Simulation summary

## cubic TiTaNi₄ (F4̄3m, #216), Hf_Ti, 1 of 4 replaced
DFT-PBE results
length of lattice vector a: 6.769 Å
mean dopant-site bond length (CN = 16): 2.865 Å
ΔV_atom/V_atom: 1.360 %

## (112̄0) rhombohedral AlBN₂ surface (R3m, #160), film thickness 4.3 Å
HSE03 results
ionisation energy: 5.44 eV

## tetragonal Tl₂Te₅ (I4/m, #87)
SCAN results
formation energy per atom: -0.05 eV per atom

## monoclinic K₆Si₂O₇ (P2₁/c, #14), neutral V_K (site 2 of 3), relative to the pure elements, supercell of 30 atoms
DFT-r2SCAN results
defect formation enthalpy ΔH_f: 3.61 eV

## tetragonal ordered NaTa₀.₅Nb₀.₅O₃ (P4mm, #99)
MACE-MPA-0 (machine-learned potential) results
average volume per atom: 12.9 Å³/atom

## YAlO₃, (112̄0)-oriented film, ~11 Å thick, indexed on the ordered crystal's axes, outermost O replaced by S
DFT (LDA) results
ionisation energy: 7.37 eV

## α-MoO₃ (Pnma, #62), two-dimensional (2D) nanosheet, 2-layer
RPBE results
conduction band minimum below the vacuum level: 6.63 eV
expt.: MoO3 (Pnma): electron affinity = 6.4 eV

## NbWMoSi6 (Fmm2), neutral Si vacancy (next to 1 Mo, 3 Nb, 5 Si and 1 W), 27-atom cell
DFT-PBE results
electronic DOS in a window of about ±0.4 eV centered on the Fermi energy: 0.379 states/eV per atom

## L10 NiFe (P4/mmm), (101) surface, 12.3 Å film
EAM (force field) results
surface formation energy: 1.76 J/m²

## (101̄0) trigonal Ta₂NbC₃ surface (P3̄m1, #164), film thickness 8.2 Å
DFT (LDA) results
work function Φ: 4.50 eV

## rhombohedral PtPdSi₄ (R3̄m, #166)
DFT-PBE results
electronic DOS in a window of about ±0.2 eV centered on the Fermi energy: 0.465 states/eV per atom

## cubic RbAu (Pm3̄m, #221), Ba_Rb, 12.5% Ba substitution
DFT-PBEsol results
computed highest occupied to lowest unoccupied eigenvalue gap: 0.000 eV

## (100) tetragonal IrCuAl₄ surface (I422, #97), film thickness 9.1 Å
vdW-DF-cx results
work function Φ: 4.14 eV

## (0001) hexagonal K₃P surface (P6₃/mmc, #194), film thickness 10.1 Å
DFT-r2SCAN results
conduction band minimum below the vacuum level: 1.55 eV

## millerite (NiS) (R3m), Cl substituting for S, 16.7% Cl
r²SCAN+rVV10 results
electronic DOS in a window of about ±0.4 eV centered on the Fermi energy: 0.632 states/eV per atom

## zincblende AlN
DFT (LDA) results
length of lattice vector a: 4.342 Å
ρ: 3.325 g/cm^3
avg. NN distance r_NN: 1.880 Å
minimum interatomic distance: 1.880 Å
expt.: a = 4.38 Å (zincblende); AlN (phase not stated): density = 3.26 g/cm³ (298 K, hexagonal)

## Zn2SSe (Cm)
SevenNet-0 (machine-learned potential) results
average volume per atom: 21.9 Å³/atom

## YLaSiGeO7 (P1)
MACE-MPA-0 (machine-learned potential) results
Voigt–Reuss–Hill shear modulus: 39.01 GPa
VRH Young's modulus: 104.8 GPa
highest zone-center phonon frequency of the computed cell: 890.3 cm-1
mixing enthalpy with respect to C2 YLaSi₂O₇ and C2 YLaGe₂O₇: 4.768 meV/atom

## monoclinic Bi₃SbTe₆ (Pm, #6), two-dimensional (2D) nanosheet, 2-layer
PBE+D3 results
remark: doubtful
conduction band minimum below the vacuum level: 3.79 eV

## rocksalt CsCl
DFT-r2SCAN results
average volume per atom: 42.7 Å³/atom
expt.: volume = 43.24 Å³/atom (diffraction)

## trigonal Eu₃Zn₆As₅P (P31m, #157)
DFT-PBEsol results
remark: doubtful
electronic DOS in a window of about ±0.4 eV centered on the Fermi energy: 0.543 states/eV per atom
spin polarization around the Fermi energy: 75.27 %

## rhombohedral VTaC₂ (R3̄m, #166), W_Ta, 1 of 7 replaced
DFT-r2SCAN results
electronic DOS in a window of about ±0.4 eV centered on the Fermi energy: 0.428 states/eV per atom

## monoclinic Hf₂ZrSe₃Te₃ (Cm, #8), two-dimensional (2D) nanosheet, 2-layer
PBE+D3(BJ) results
energy of cleavage: 0.47 J/m²

## trigonal Ca₄SbAsSe (P3m1, #156)
DFT-PBE results
remark: doubtful: it includes the strain energy of another functional's geometry
mixing enthalpy with respect to P6̄m2 Ca₄Sb₂Se and P6̄m2 Ca₄As₂Se: 0.357 meV/atom